First-principles data

We ran r²SCAN on bixbyite O3Y2 and found that its mean atomic volume is 14.9 Å³/atom. In experiments on it, the volume is 14.89 Å³/atom (diffraction).

We ran r²SCAN+rVV10 on the (100) surface plane of CuNb4Se6Te2 in No. 12 and found that its surface energy γ is 0.17 J/m2.

When BeO3Sr2 in No. 64 is calculated with r²SCAN, the elongation of the equilibrium crystal habit is 1.02, the Wulff shape flatness is 1.27, the fraction of the Wulff shape covered by the predominant {hkl} family is 38 %, the average surface energy of the equilibrium crystal shape is 0.845 J/m2, the energy of formation for a particle 5 nanometres in size is -2.873 eV/atom and the sphericity of the equilibrium crystal shape is 0.89.

When the (100) surface plane of rock-salt CTa (sites: 1) is calculated with RPA, on RPBE's structures, the E_ads(F) from the RPA is -1.38 eV.

When Cu4Si2Y in No. 65 (elements: metals) is calculated with r²SCAN, the minimum anti-site pair energy is 0.67 eV.

We ran r²SCANh on 1T-Li2NiO2 and found that its theoretical direct band gap is 4.75 eV, its ρ is 4.23 g/cc and its E_compound − E_competing phases is 2 meV/atom.

We ran r²SCAN+U on CrNaO8W2 in No. 13 and found that its shear modulus is 54 GPa and its E is 138 GPa.

We ran r²SCAN on the (10-11) surface plane of Cu2Pt3Sr in No. 191 and found that its surface energy γ is 1.61 J/m2.

When the (102) surface plane of ordered AlSb0.5As0.5 in No. 122 is calculated with the study of adsorption in HSE06+D4 (starting from r²SCAN's structures), the O adsorption energy (HSE06+D4) is 0.06 eV, the S adsorption energy (HSE06+D4) is -0.57 eV and the E_ads(O) − E_ads(S) (HSE06+D4) is 0.632 eV.

When C8Hf15N8Ta in No. 1 is calculated with r²SCAN, the K0 is 267 GPa.

We ran r²SCAN on the (312) surface plane of GaZnZr6 in No. 200 and found that its surface energy γ is 1.87 J/m2.

When the (100) surface plane of As4Rb2Zn5 in No. 63 is calculated with RPBE (remark: relaxed again to a volume 10% larger than its try's), the RPBE adsorption energy of H is 0.39 eV.

We ran r²SCAN+rVV10 on MgZrO3 in R-3 and found that its mean atomic volume is 11.5 Å³/atom.

We ran r²SCAN on the (312) surface of ScHf6N in C2/c and found that its surface energy γ is 1.95 J/m2.

When the (20-21) surface of Y2InSe in P63/mmc is calculated with r²SCAN+rVV10, the surface energy γ is 0.96 J/m2.

We ran r²SCAN on CeAgCd in P63/mmc (remark: the magnetic order is undecided) and found that its maximum local magnetic moment is 1.13 Bohr magnetons and its energetic preference for ferromagnetism over the lowest-lying alternative ordering is -3 meV per magnetic atom.

When zinc-blende BePo in F-43m is calculated with r²SCAN+rVV10, the ρ is 7.25 g/cc, the E_compound − E_competing phases is -105 meV/atom and the energy of cohesion is 3.28 eV/atom. Experimentally, it has a density of 7.3 g/cm³ (sphalerite).

When CsCl2F in R3m is calculated with HSE06, the theoretical direct band gap is 4.58 eV.

We ran r²SCAN+rVV10 on Sb4Sc5Te in No. 87 and found that its elongation of the equilibrium crystal habit is 1, its Wulff shape flatness is 1.01, its average surface energy of the equilibrium crystal shape is 0.689 J/m2, its energy of formation for a particle 5 nanometres in size is -1.036 eV/atom and its sphericity of the equilibrium crystal shape is 0.81.

When NbSe4Zr in No. 10 is calculated with rev-vdW-DF2, the ΔEf is -1.08 eV/atom.

When O5TaV in No. 62 is calculated with r²SCAN+U, the ρ is 4.50 g/cc and the E_compound − E_competing phases is -36 meV/atom.

We ran HSE06 on ScGa in Cmcm and found that its theoretical energy band gap is 0.00 eV.

When O4SrY2 in No. 62 (site: Sr) is calculated with PBEsol ΔSCF, scaled to measurement, the estimated energy of the first Ce³⁺ 4f–5d absorption band is 2.91 eV.

When Ag8Hg7WSb8Se16 in P1 is calculated with r²SCAN+rVV10, the maximum local magnetic moment is 1.03 Bohr magnetons, the μ0M is 0.00 T, the magnitude of the spin polarisation P at the Fermi energy is 0.00 % and the energetic preference for ferromagnetism over the lowest-lying alternative ordering is -6 meV per magnetic atom.